{"formula": "ordered ZnGa1.5Al0.5O4", "sg": "R-3m", "case": "(0001)-plane biaxial strain: +1.5%", "xc": "PBEsol", "volume per atom [Å³/atom]": 10.3}
{"formula": "Al3FeZr2", "sg": "R-3m", "xc": "HSE06", "remark": "doubtful", "volume per atom [Å³/atom]": 17.3}
{"formula": "InGa5Te4", "sg": "Cm", "xc": "r2SCAN", "volume per atom [Å³/atom]": 25.9}
{"formula": "CdIn2O6Zn2", "sg": "R3m", "case": "(11-20)-plane biaxial strain: -3%", "xc": "HSE06", "volume per atom [Å³/atom]": 13.1}
{"formula": "ordered Ga0.5Al0.5N", "sg": "P4/mmm", "case": "3 GPa", "xc": "PBEsol", "volume per atom [Å³/atom]": 8.8}
{"formula": "CdI4Nb", "sg": "C2/m", "xc": "LDA", "volume per atom [Å³/atom]": 31.3}
{"formula": "ordered SnS0.2Se0.6Te0.2", "sg": "I4mm", "xc": "r2SCAN", "volume per atom [Å³/atom]": 28.4}
{"formula": "Ru3Zn", "sg": "Pmmm", "xc": "HSE06", "volume per atom [Å³/atom]": 13.3}
{"formula": "AlB2-type BaGa2", "sg": "P6/mmm", "xc": "LDA", "volume per atom [Å³/atom]": 26.9}
{"formula": "AlGa2NP2", "sg": "I-4m2", "case": "-3% [001] uniaxial strain", "xc": "PET-OMAD-S+D3(BJ) (machine-learned potential)", "volume per atom [Å³/atom]": 16.4}
{"formula": "Pt4InSn7", "sg": "P-43m", "xc": "PBEsol", "volume per atom [Å³/atom]": 22.2}
{"formula": "AlAsHNa", "sg": "P63mc", "case": "6 GPa", "xc": "PBEsol+D3(BJ)-ATM", "volume per atom [Å³/atom]": 15.5}
{"formula": "ordered Hf0.5Zr0.5Ni2B2", "sg": "Cmmm", "xc": "r2SCAN", "volume per atom [Å³/atom]": 10.2}
{"formula": "AlSi2Y2", "sg": "Immm", "case": "(001)-plane biaxial strain: -0.5%", "xc": "HSE06", "volume per atom [Å³/atom]": 20.1, "measured": "unstrained AlSi2Y2 (Immm): volume 20.17 Å³/atom (diffraction)"}
{"formula": "CdF4Sr", "sg": "Cmc21", "xc": "PBEsol", "volume per atom [Å³/atom]": 15.8}
{"formula": "CaIrO3-type GeMgO3", "xc": "rigid-ion Morse (force field)", "volume per atom [Å³/atom]": 9.4, "measured": "GeMgO3 (C2/c): volume 10.88 Å³/atom (293 K, diffraction)"}
{"formula": "ordered CoIrSb2Te0.5Se1.5", "sg": "P1", "xc": "PET-OMat-S (machine-learned potential)", "volume per atom [Å³/atom]": 20.0}
{"formula": "ZnAl2Te4", "sg": "P-42m", "xc": "LAK", "volume per atom [Å³/atom]": 32.3}
{"formula": "LiFeF4", "sg": "Cmmm", "xc": "r2SCAN+rVV10", "volume per atom [Å³/atom]": 10.6}
{"formula": "Hf3Sn2Ta3", "sg": "R32", "xc": "HSEsol", "volume per atom [Å³/atom]": 19.7}
{"formula": "Ca2RuZn3", "sg": "R-3m", "xc": "HSE06", "volume per atom [Å³/atom]": 19.1}
{"formula": "V6Mo", "sg": "R-3", "case": "-3% biaxial strain in the (0001) plane", "xc": "PBEsol", "volume per atom [Å³/atom]": 13.1}
{"formula": "FeCoNi2", "sg": "P4/mmm", "xc": "LDA", "volume per atom [Å³/atom]": 10.2}
{"formula": "Mg2Pb3S3Se2", "sg": "R-3m", "xc": "PET-MAD-S 1.6 (machine-learned potential)", "volume per atom [Å³/atom]": 24.1}
{"formula": "Ca3O6Sc2", "sg": "I4/mmm", "xc": "r2SCAN", "volume per atom [Å³/atom]": 13.7}
{"formula": "LaTi2PdAu", "sg": "I4mm", "xc": "r2SCAN", "volume per atom [Å³/atom]": 21.5}
{"formula": "ordered TiS1.5Se0.5", "sg": "Pm", "xc": "rVV10", "volume per atom [Å³/atom]": 20.4}
{"formula": "B2Co2La", "sg": "I4/mmm", "case": "(001)-plane biaxial strain: -3%", "xc": "BEEF-vdW", "volume per atom [Å³/atom]": 12.9}
{"formula": "ordered NaBeAs0.25P0.75", "sg": "I4mm", "xc": "SevenNet-l3i5+D3(BJ) (machine-learned potential)", "volume per atom [Å³/atom]": 15.4}
{"formula": "Al3CuGa2Y3", "sg": "P-62m", "xc": "PET-OMAD-S (machine-learned potential)", "volume per atom [Å³/atom]": 19.3}
{"formula": "1T-PdSe2", "sg": "P-3m1", "case": "20 GPa", "xc": "r2SCAN-L", "volume per atom [Å³/atom]": 17.0, "measured": "PdSe2 (Pbca) at ambient pressure: volume 21.20 Å³/atom (diffraction)"}
{"formula": "O3PtTe", "sg": "P21/m", "xc": "r2SCAN+rVV10", "volume per atom [Å³/atom]": 15.6}